Calculated properties

Ga₂InP₃ (Pmm2)
functional: hybrid DFT (HSE06)
calculated smallest valence-to-conduction band gap at the same k-point: 2.029 eV

ordered Mg₀.₂₅Cd₀.₂₅Zn₀.₅O (Cmmm), [010]–[001] shear strain: +2.25%
functional: DD-RSH-CAM
remark: doubtful: differences from other cells or methods may come from unequal k-meshes, smearings or other settings
calculated smallest valence-to-conduction band gap at the same k-point: 3.571 eV

Mg₂O₃Zn (Cc), (001)-plane biaxial strain: -2.4%
functional: DFT-PBEsol
calculated smallest valence-to-conduction band gap at the same k-point: 2.446 eV

MgCd5Se6 (R3)
functional: HISS+SOC
calculated smallest valence-to-conduction band gap at the same k-point: 2.116 eV

HInSiSr (P3m1)
functional: DFT (LDA)
calculated smallest valence-to-conduction band gap at the same k-point: 0.920 eV

cristobalite-type NOP (I2₁2₁2₁), under uniaxial strain of +0.8% in the [100] direction
functional: hybrid DFT (HSE06)
calculated smallest valence-to-conduction band gap at the same k-point: 7.255 eV

In2Al5As5P2 (R3m)
functional: HISS+SOC
calculated smallest valence-to-conduction band gap at the same k-point: 2.116 eV

AsGa₄NP₂ (Cm)
functional: TPSSh
calculated smallest valence-to-conduction band gap at the same k-point: 0.263 eV

In4AsPSb2 (Cm), +2.4% shear strain between [010] and [100]
functional: hybrid DFT (HSE06)
calculated smallest valence-to-conduction band gap at the same k-point: 0.297 eV
total energy per atom referenced to zero strain: 1.225 meV per atom
τ_shear: 0.537 GPa

Al₂Se₅ (C2/m)
functional: DD-r²SCANH
calculated smallest valence-to-conduction band gap at the same k-point: 2.495 eV

Cs₂SnSrTe₄ (I-42m)
functional: DFT-PBEsol
calculated smallest valence-to-conduction band gap at the same k-point: 1.298 eV

ordered Sr₀.₇₅Ca₀.₂₅O (Cmmm)
functional: DFT (r2SCAN)
calculated smallest valence-to-conduction band gap at the same k-point: 3.810 eV

AgCd₂GaS₄ (I-42m)
functional: DD-r²SCANH
calculated smallest valence-to-conduction band gap at the same k-point: 2.543 eV
experimental value: AgCd2GaS4 (Pmn21): band gap 2.28 eV (single crystal, 297 K, optical absorption edge)

CsO₄Rb₂Re (I-4), (001)-plane biaxial strain: +2.4%
functional: DFT-PBEsol
calculated smallest valence-to-conduction band gap at the same k-point: 2.045 eV

F₃Li₃MoO₃ (R3), (0001)-plane biaxial strain: +2%
functional: DD-PBE0
calculated smallest valence-to-conduction band gap at the same k-point: 7.465 eV

monoclinic WO3 (P21/c), -2% uniaxial strain along [100]
functional: hybrid DFT (HSE06)
remark: doubtful: the cell isn't fully relaxed
calculated smallest valence-to-conduction band gap at the same k-point: 2.985 eV
total energy per atom referenced to zero strain: 0.973 meV per atom
uniaxial stress σ (positive in tension): -0.437 GPa
experimental value: unstrained WO3 (P21/c): smallest direct gap 3.5 eV (direct optical gap, photoelectrochemical)

ordered Mg₀.₂₅Zn₀.₇₅Se (Pm)
functional: hybrid DFT (HSE06)
calculated smallest valence-to-conduction band gap at the same k-point: 2.574 eV
mh* (harmonic average over directions): 0.364 m_e
shear modulus (VRH average): 24.47 GPa
Young's modulus (Voigt–Reuss–Hill average): 64.37 GPa
Poisson's ratio (Voigt–Reuss–Hill average): 0.315
longitudinal wave velocity of the polycrystalline aggregate: 4.420 km s⁻¹

CdSe₃Zn₂ (P3m1), under 4.5 GPa
functional: GW (G0W0 from r²SCAN)
calculated smallest valence-to-conduction band gap at the same k-point: 2.174 eV

ordered Na₁.₅Li₀.₅Se (P-4m2)
functional: DFT (LDA)
calculated smallest valence-to-conduction band gap at the same k-point: 2.259 eV

Ag₂I₄InNa (P2/m), lattice fixed to that of K₂NaInI₄
functional: DFT (r2SCAN)
calculated smallest valence-to-conduction band gap at the same k-point: 2.614 eV

Li₅PS (P4/mmm), under uniaxial strain of +0.8% in the [001] direction
functional: rMGGAC
remark: doubtful: the run may have ended in a false, metastable or unconverged electronic or spin state
calculated smallest valence-to-conduction band gap at the same k-point: 3.021 eV

chalcopyrite AgAlS2 (I-42d), +2% uniaxial strain along [001], other dimensions held
functional: DD-PBE0
calculated smallest valence-to-conduction band gap at the same k-point: 3.336 eV
experimental value: unstrained AgAlS2 (I-42d): band gap 3.13 eV (single crystal, room-temperature gap)

tetragonal KN3 (I4/mcm)
functional: DFT-PBEsol
calculated smallest valence-to-conduction band gap at the same k-point: 4.175 eV

CsI₂ (C2/m)
functional: RS-DDH
calculated smallest valence-to-conduction band gap at the same k-point: 3.120 eV

ordered Ga₀.₄Al₀.₆As (Cm), under uniaxial strain of -2.4% in the [100] direction
functional: HSE03
calculated smallest valence-to-conduction band gap at the same k-point: 1.901 eV
total energy per atom referenced to zero strain: 5.563 meV per atom
uniaxial stress σ (positive in tension): -3.224 GPa

As₂Sn₂Te₅ (P-3m1), (0001)-plane biaxial strain: -2%
functional: SCAN
remark: doubtful: the gap is so narrow that the bands may be crossed or inverted
calculated smallest valence-to-conduction band gap at the same k-point: 0.189 eV

HfO₆Zr₂ (Cm)
functional: r²SCAN+rVV10
calculated smallest valence-to-conduction band gap at the same k-point: 4.537 eV

quartz (silica) (P3₂21)
functional: SOGGA11-X
calculated smallest valence-to-conduction band gap at the same k-point: 9.963 eV
experimental value: SiO2 (P42/mnm): optical gap 8.75 eV (single crystal, 290 K, optical absorption threshold)

half-Heusler AsIrZr (F-43m)
functional: HSE12s
calculated smallest valence-to-conduction band gap at the same k-point: 1.220 eV

CsZn4BiAs2 (P4/mmm), +1% uniaxial strain along [001]
functional: hybrid DFT (HSE06)
remark: doubtful
calculated smallest valence-to-conduction band gap at the same k-point: 0.204 eV

Mg₂P₂Sr (P-3m1)
functional: hybrid DFT (HSE06)
calculated smallest valence-to-conduction band gap at the same k-point: 3.009 eV

Cs2Te (Fm-3m)
functional: revM11
calculated smallest valence-to-conduction band gap at the same k-point: 5.913 eV
experimental value: Cs2Te (Pnma): band gap 3.3 eV